Calculated properties

Compound & Symmetry & System & Theory & Remark & Result & measured \\
\hline
Hf2SnS5Te & P3m1 & - & HSE06+D3(BJ) & doubtful: it includes the strain energy of another functional's geometry & formation energy per atom -1.3 eV/atom & - \\
NbV2Si & Ama2 & - & r2SCAN+SOC & - & volume 14 Å^3/atom & - \\
Ta2V2CrRh & Cm & - & PET-OMat-S (machine-learned potential) & - & formation energy per atom -0.2 eV/atom & - \\
CrPt6Tl & P4/mmm & - & GGA-PBEsol & - & mass density 19.22 g cm⁻³; average distance from each atom to its closest neighbor 2.721 Å; a 3.942 Å; length of lattice vector c 7.936 Å; average of the 12 shortest interatomic distances from the Tl site 2.861 Å & - \\
BaAs2O6 & C2/c & +1.5% strain along [001], no Poisson relaxation & GGA-PBEsol & - & conduction-band effective mass 0.48 mₑ & - \\
C10H6Cl2AuI4N2 & P-1 & - & MS-PBEl & doubtful: the average over energy may be far from the value at the Fermi level itself, and can even change the other way & density of states N(E) averaged over approximately EF ± 0.4 eV 0.112 states/eV per atom & - \\
CoPt3 & C2/m & 120° spiral magnetic order & DFT-LDA & - & density of states N(E) averaged over approximately EF ± 0.4 eV 1.384 states/eV per atom; largest local magnetic moment (spin contribution) 1.801 μ_B; energy referenced to the solution from a parallel initial spin alignment 53.84 meV per Co atom & CoPt3 (Pm-3m): ordered moment 1.64 μB (for Co, polarized neutron diffraction) \\
Mg2CdPbSeTe3 & Pm & - & AM05 & - & directionally averaged hole effective mass (harmonic mean) 0.704 mₑ & - \\
ordered Al0.75Ga0.25N & Pm-3m & - & WC & - & calculated Eg 1.7 eV & Al0.75Ga0.25N (alloy, wurtzite, P63mc): band gap 5.25 eV (film, 300 K, deep-UV photoluminescence) \\
Be2Ge2P3Bi & C2 & - & r²SCAN & - & directionally averaged hole effective mass (harmonic mean) 0.196 mₑ; Voigt–Reuss–Hill shear modulus 57.29 GPa; modulus of elasticity (Hill average) 137.8 GPa; Poisson's ratio (Hill) 0.203; polycrystalline longitudinal elastic wave velocity vl 5.598 km/s & - \\
C5H4O3 & P21/c & at 4 GPa & vdW-DF2 & - & directionally averaged hole effective mass (harmonic mean) 6.138 mₑ & - \\
Ga8Se5S3 & P3m1 & at 0.5 GPa & MACE-MPA-0+D3(BJ) (machine-learned potential) & - & volume 24 Å^3/atom & - \\
Ga3N2As & R32 & - & r2SCAN+rVV10 & - & bulk elastic modulus 41 GPa & - \\
CsRbIrCl4Br2 & I-4m2 & - & PET-OMat-S (machine-learned potential) & - & Voigt–Reuss–Hill shear modulus 4.69 GPa; modulus of elasticity (Hill average) 12.10 GPa; C11 17.71 GPa; C12 5.90 GPa; C13 7.18 GPa; C33 11.65 GPa & - \\
HfZrTa2NbC5 & Imm2 & (001) biaxial strain, ε = -3% & GGA-PBEsol & - & density of states N(E) averaged over approximately EF ± 0.2 eV 0.308 states/eV per atom; ΔE vs. the undeformed cell 44.39 meV atom⁻¹; mean in-plane stress (negative in compression) -21.53 GPa & - \\
Rh3Ir5 & I-4m2 & - & GGA-PBEsol & - & density of states N(E) averaged over approximately EF ± 0.2 eV 1.034 states/eV per atom & - \\